DFT results

In the lab, unstrained Ni3Pt (Cu3Au type (L1_2), ordered, Pm-3m) shows a saturation moment per atom of 0.38 μB (annealed, ordered; extrapolated to 0 K). Within DFT (PBE), Ni3Pt [Pm-3m] (on the lattice of Ni3Fe) (remark: doubtful) is found to have a net magnetization of 0.45 μB per atom.
Within DFT (r2SCAN), MnTiK₆O₇ [No. 7] is found to have a net magnetization of 0.20 μB per atom.
As measured, FePd3 (Pm-3m) has a saturation moment per atom of 1.09 μB (experimental moment per formula unit). FePd₃ [No. 12] was studied in DFT (PBE), where its net magnetization equals 1.01 μB per atom.
Within DFT (PBEsol), PtRuMn₆N₂ [No. 123] (biaxial ε_∥ = -0.75%, (001) plane) (remark: doubtful) is found to have a net magnetization of 0.96 μB per atom.
CsCl-type cobalt monosilicide was studied in DFT (PBEsol), where its net magnetization equals 0.27 μB per atom.
Within DFT (PBEsol), Ni₂Pt₃Fe₅ [No. 123] (biaxial ε_∥ = -1.5%, (100) plane) is found to have a net magnetization of 1.59 μB per atom.
Within DFT (r2SCAN), In₂CuCo [No. 123] (remark: not the ground state) is found to have a net magnetization of 0.20 μB per atom.
Within AM05, NiPd [No. 187] (biaxial ε_∥ = +2.25%, (10-10) plane) is found to have a net magnetization of 0.54 μB per atom.
Within DFT (PBEsol), NiAl2 [Fm-3m] (on the lattice of RhAl2) is found to have a net magnetization of 0.00 μB per atom.
CaFeCO2 [P4/mmm] was studied in DFT (PBE), where its net magnetization equals 0.34 μB per atom.
CoFeB [Ima2] (+1.6% biaxial strain in the (001) plane) was studied in DFT (PBE), where its net magnetization equals 1.00 μB per atom.
W₂TlGdO₈ [No. 15] was studied in PBE+U, where its net magnetization equals 0.58 μB per atom.